Q: What does optB88-vdW give for Pt4S3Se5 [P3m1]?
A: The B_0 is 47 GPa.

Q: What does PBEsol give for AgAl [P-6m2] ((0001) plane strained biaxially by -1%)?
A: The a-axis length is 2.889 Å, the lattice parameter c is 4.424 Å, the crystallographic density D_x is 7.003 g/cm3, the nearest-neighbor distance averaged over all atoms is 2.770 Å, the shortest bond length from Al to its first coordination sphere is 2.770 Å and the longest Al bond length in the first coordination shell is 2.889 Å.

Task: estimate the PBE result for Mg2BiVN4 [I-4m2] (lattice parameters set to Mg2BiNbN4 values).
Answer: DOS(E_F) 0.328 states/eV per atom

Task: estimate the CHGNet 0.3.0 (machine-learned potential) result for Mn2FeTe3 [R-3c] (at 2 GPa).
Answer: atomic volume 18.2 Å³ per atom

Task: estimate the WC result for SrCdF4 [P4/mmm].
Answer: calculated band gap 4.02 eV

Q: What does LDA give for TaPbSe2 [P-6m2] (uniaxially strained by -1% along [11-20])?
A: The density of states within about 0.2 eV of the Fermi energy is 0.403 states/eV per atom, the mean carrier speed at the Fermi energy is 5.125 10⁵ m/s, the strain-induced change in total energy is 0.892 meV atom⁻¹ and the σ (uniaxial, tension positive) is -1.260 GPa.

Task: estimate the PBE result for Ta7Co6 [R-3m].
Answer: atomic volume 14.3 Å³ per atom

Task: estimate the r²SCAN result for fluorite-type CoSi2 [Fm-3m] (at 10 GPa).
Answer: atomic volume 11.9 Å³ per atom
In the lab, CoSi2 (Fm-3m) at ambient pressure shows a volume of 12.87 Å³/atom (diffraction).